crystal & symmetry & case & method & remark & result & experiment \\
\hline
BCoFe(010) slab & Ima2, No. 46 & 7.5-Å-thick slab & PET-OMat-S (machine-learned potential) & - & surface energy σ 3.23 J/m^2 & - \\
alpha-GeSe & Pnma, No. 62 & two-dimensional (2D) nanosheet, N = 4 layers & LDA & doubtful & energy of cleavage 0.38 J/m^2 & - \\
MoSSe$_{3}$W & Cm, No. 8 & two-dimensional (2D) nanosheet, N = 2 layers & GLLB-SC & - & m$_{e}$* 0.50 m0 & - \\
ordered GeS$_{0.5}$Se$_{0.5}$ & P2$_{1}$/m, No. 11 & two-dimensional (2D) nanosheet, 1 monolayer & HSE06@PBE & - & computed E$_{gap}$ 1.97 eV & bulk GeS0.5Se0.5 (alloy, Pnma): band gap = 1.38 eV (polarised absorption and photoreflectance) \\
ordered Ga$_{1.5}$Al$_{0.5}$O$_{3}$ & R3, No. 146 & neutral Al$_\text{Ga}$ defect (site 3 of 3), simulation box of 40 atoms & PBEsol & - & computed width of the largest electronic gap close to E$_{F}$ 3.353 eV; computed energy separation between the highest filled and lowest empty states 3.353 eV & Ga1.5Al0.5O3 (alloy, monoclinic beta, C2/m): band gap = 5.15 eV (film, XPS energy loss onset) \\
NiPtTe$_{2}$ & R3m, No. 160 & - & LDA & - & density of states within about 0.2 eV of the Fermi energy 0.538 states/eV per atom; average Fermi velocity 6.553 10⁵ m/s; shear modulus (VRH average) 25.32 GPa; polycrystalline Young's modulus (Hill) 68.26 GPa; C$_{11}$ 142.7 GPa; C$_{12}$ 80.50 GPa & - \\
AlInN$_{5}$Sc$_{2}$Y & Imm2, No. 44 & - & r²SCAN & doubtful: the cell and its end members may not have kept one structure & mixing enthalpy with respect to Imm2 Sc$_{3}$InAlN$_{5}$ and Imm2 Y$_{3}$InAlN$_{5}$ 4.766 meV atom⁻¹ & - \\
Nb$_{2}$O$_{5}$ & Pbam, No. 55 & Sn$_\text{Nb}$ defect, 1 out of 8 & r²SCAN & - & total spin magnetic moment of the cell 1 Bohr magnetons; maximum site-projected spin moment 0.639 Bohr magnetons & - \\